At the MACE-MPA-0 (machine-learned potential) level, epsilon-silver vanadium oxide (uniaxially strained by +1.5% along [001]) shows a strain energy per atom of 0.436 meV/atom and an applied uniaxial stress (σ > 0 for tension) of 0.690 GPa. At the DFT-r2SCAN level, a 2D form of ZnMgSn6O8 (under an in-plane biaxial strain of +2%) (remark: doubtful) shows a VBM depth below vacuum of 5.0 eV. According to DFT-PBEsol, Nb3VTa2C6 (C2/m) (+0.75% (100) biaxial strain) has a volume per atom of 11 A^3/atom. At the HSE06@PBE level, B4N3P (P-6m2) shows a computed bandgap of 0.4 eV. At the DFT-PBE level, NiPdCoMn (Pmmm) shows a volume per atom of 13 A^3/atom. According to DFT-PBEsol, Mo6NaSe8 (R-3) (-1.2% (0001) biaxial strain) has a volume per atom of 20 A^3/atom. When unstrained Mo6NaSe8 (R-3) is measured, the volume is 20.66 Å³/atom (300 K, diffraction). At the PBE+D3(BJ) level, Al8Te2Se5S (Pm) (+4.5% uniaxial strain along [100], other dimensions held) shows a hole effective mass (harmonic mean over directions) of 0.406 mₑ, a strain energy per atom of 12.94 meV/atom and an applied uniaxial stress (σ > 0 for tension) of 3.518 GPa. At the MACE-MPA-0 (machine-learned potential) level, SrCaTi2O6 (I-42m) shows an enthalpy of formation of -3.3 eV/atom. According to GW (G0W0 from PBE), GaSc3O6 (R3) (+1% biaxial strain in the (0001) plane) has a computed smallest valence-to-conduction band gap at the same k-point of 6.290 eV. At the DFT-r2SCAN level, AlNiCoRu (F-43m) shows an electronic DOS in a window of about ±0.2 eV centered on the Fermi energy of 0.682 states/eV per atom, an average vF of 2.575 10⁵ m/s, a spin polarisation in the vicinity of the Fermi level of -42.06 % and a maximum spin magnetic moment on a single atom of 1.560 μB. At the DFT-PBEsol level, Al2Ba3Si2 (Immm) shows an electronic DOS in a window of about ±0.2 eV centered on the Fermi energy of 0.525 states/eV per atom. At the DFT-PBEsol level, KYZn2Sb2 (Pmm2) (at 3 GPa) (remark: doubtful) shows an electronic DOS in a window of about ±0.2 eV centered on the Fermi energy of 0.409 states/eV per atom. At the PBE+U level, Bi2Mn2Fe2O9 (P21/c) shows a maximum spin magnetic moment on a single atom of 4.190 μB. At the DFT-PBEsol level, NiMnB2P2 (Pm) (+2.4% (010) biaxial strain) shows an electronic DOS in a window of about ±0.2 eV centered on the Fermi energy of 0.416 states/eV per atom, a spin polarisation in the vicinity of the Fermi level of -11.36 %, a maximum spin magnetic moment on a single atom of 1.524 μB, a strain energy per atom of 12.76 meV/atom and an avg. in-plane stress (+ = tension) of 7.856 GPa. According to optB86b-vdW, Pd3TeSe5 (P3m1) has an enthalpy of formation of -0.3 eV/atom. At the DFT-PBEsol level, SnCs2BrI5 (I4mm) (-1.2% (001) biaxial strain) shows a lattice parameter a of 8.027 Å, a c-axis length of 11.57 Å, a ρ_calc of 4.894 g/cc, a mean nearest-neighbour distance of 3.071 Å, a minimum first-shell distance around Br of 2.650 Å and a distance from bromine to the furthest atom in its first coordination sphere of 2.650 Å.